DFT results

formula, space group, system, method, mean atomic volume [Å^3/atom], experiment
ordered Sn0.5Ge2.5N4, R-3m, -, GGA-PBE, 11, -
Al2As3Ga, P3m1, -0.8% axial strain in the [1-100] direction, PET-OMAD-S+D3(BJ) (machine-learned potential), 22, -
InBAsBi, R3m, -, r2SCAN+D3(BJ), 22, -
β-trisilicon tetranitride, -, under biaxial strain of -1.6% in the (10-10) plane, MACE-MPA-0 (machine-learned potential), 10, "unstrained Si3N4 (P63/m): volume = 10.39 Å³/atom (200 K, diffraction)"
Al3AsP2, C222, -, PET-OMat-S (machine-learned potential), 22, -
LiNb, Pmma, -, PET-OMAD-S (machine-learned potential), 17, -
ordered Si0.75Ge0.25O2, C2, -, MACE-MPA-0 (machine-learned potential), 16, -
ordered Si0.5Sn0.5, Fm-3m, -, LDA, 22, -
Ba2BiTaO6, P4/mmm, -, r²SCAN, 16, -
Sm2Te3 (samarium sesquitelluride), Pnma, -, PET-OMat-S (machine-learned potential), 32, -
ordered W0.5Mo0.5Se2, P-6m2, under biaxial strain of +1.2% in the (0001) plane, PBE+D3(BJ), 20, -
ordered RbBr0.5I0.5, P4/mmm, -, PET-OMAD-S (machine-learned potential), 45, -
SrTiO3, R3m, +0.75% biaxial strain in the (11-20) plane, PET-OMat-S+D3(BJ) (machine-learned potential), 12, unstrained SrTiO3 (Pm-3m): volume = 11.91 Å³/atom (diffraction)
ordered Ga0.4In0.6As, R3m, -, optB88-vdW, 28, -
Pb2TeO5, C2/m, -, r²SCAN, 18, Pb2TeO5 (Cc): volume = 14.62 Å³/atom (diffraction)
CNNbTa, Pmm2, -1% axial strain in the [010] direction, GGA-PBE, 11, -